Calculated properties

| compound | symmetry | case | experiment | method | result |
|---|---|---|---|---|---|
| MnPt | P4/mmm | ε_[100] = +2.25%, uniaxial | - | DFT (PBEsol) | theoretical density 14.77 g/cm³; average nearest-neighbor distance 2.680 Å; shortest bond length from Pt to its first coordination sphere 2.680 Å; largest Pt–ligand distance in the first coordination shell 2.804 Å; mean lateral strain ε_lat -0.539 % |
| IrCu6 | Fmmm | - | - | r2SCAN meta-GGA | theoretical density 11.16 g/cm³; average nearest-neighbor distance 2.464 Å; lattice parameter a 2.679 Å; unit-cell parameter b 4.321 Å; unit-cell parameter c 29.50 Å; average of the 14 shortest interatomic distances from the Ir site 2.741 Å |
| AgMn2Ta3 | P4/mmm | - | - | DFT (PBEsol) | theoretical density 13.99 g/cm³; average nearest-neighbor distance 2.655 Å; lattice parameter a 2.971 Å; unit-cell parameter c 10.23 Å; average distance from the Ta site to the atoms in its nearest-neighbour shell 2.708 Å |
| Ba2MgN6Si6O6 | R-3 | - | - | HSE06 hybrid DFT | theoretical density 3.645 g/cm³; average nearest-neighbor distance 1.754 Å; lattice parameter a 7.963 Å; unit-cell parameter c 16.11 Å; average of the 3 shortest interatomic distances from the Si site 1.678 Å |
| Ta5Hf4Ni | P4/mmm | - | - | r2SCAN meta-GGA | theoretical density 14.74 g/cm³; average nearest-neighbor distance 2.858 Å; lattice parameter a 2.940 Å; unit-cell parameter c 21.86 Å; average of the 8 shortest interatomic distances from the Hf site 3.017 Å |
| Cd3Pb2S3Se2 | R3m | - | - | HSE06 hybrid DFT | theoretical density 5.452 g/cm³; average nearest-neighbor distance 2.669 Å; lattice parameter a 4.304 Å; unit-cell parameter c 57.28 Å; average of the 4 shortest interatomic distances from the Pb site 2.866 Å |
| CrMo2N5W2 | P3m1 | P3m1-type order, 4% pairs of dissimilar atoms | - | r2SCAN meta-GGA | theoretical density 11.55 g/cm³; average nearest-neighbor distance 2.141 Å; lattice parameter a 2.835 Å; unit-cell parameter c 28.17 Å |
| Ag2CdSnSe2Te2 | Aem2 | - | - | r2SCAN meta-GGA | theoretical density 5.746 g/cm³; average nearest-neighbor distance 2.659 Å; lattice parameter a 8.905 Å; unit-cell parameter b 9.032 Å; unit-cell parameter c 12.36 Å |
| AsIn3P2 | P-4m2 | P-4m2-type order, 22% pairs of dissimilar atoms | - | HSE06 hybrid DFT | theoretical density 5.017 g/cm³; average nearest-neighbor distance 2.579 Å; lattice parameter a 4.219 Å; unit-cell parameter c 17.90 Å |
| Ag4Cl2IBr | Aem2 | - | - | HSE06 hybrid DFT | theoretical density 4.830 g/cm³; average nearest-neighbor distance 2.667 Å; lattice parameter a 8.845 Å; unit-cell parameter b 8.871 Å; unit-cell parameter c 12.43 Å |
| Cu3FeTa4 | P4/mmm | - | - | r2SCAN meta-GGA | theoretical density 13.78 g/cm³; average nearest-neighbor distance 2.681 Å; lattice parameter a 2.826 Å; unit-cell parameter c 14.64 Å; average distance from the Ta site to the atoms in its nearest-neighbour shell 2.809 Å |
| C3H12InN | R3m | - | - | rVV10 | theoretical density 1.670 g/cm³; average nearest-neighbor distance 1.276 Å; average of the 3 shortest interatomic distances from the In site 1.756 Å |
| CSZr2 MAX phase | - | - | density = 6.2 g/cm³, a = 3.396, c = 12.11 Å (diffraction) | r2SCAN meta-GGA | theoretical density 6.062 g/cm³; average nearest-neighbor distance 2.418 Å; lattice parameter a 3.427 Å; unit-cell parameter c 12.20 Å; average of the 3 shortest interatomic distances from the Zr site 2.327 Å |
| Ga4La2NOSi4 | P4/mmm | - | - | DFT (PBEsol) | theoretical density 5.335 g/cm³; average nearest-neighbor distance 2.188 Å; lattice parameter a 4.448 Å; unit-cell parameter c 11.00 Å; average of the 4 shortest interatomic distances from the Ga site 2.460 Å |
| AuCoTi6 | I4/mmm | - | - | r2SCAN meta-GGA | theoretical density 7.079 g/cm³; average nearest-neighbor distance 2.721 Å; lattice parameter a 4.349 Å; unit-cell parameter c 13.47 Å; average of the 8 shortest interatomic distances from the Au site 2.698 Å |
| CoNi2Sn | P4/mmm | - | - | DFT (PBEsol) | theoretical density 9.869 g/cm³; average nearest-neighbor distance 2.578 Å; lattice parameter a 3.646 Å; unit-cell parameter c 3.734 Å; average of the 12 shortest interatomic distances from the Co site 2.599 Å |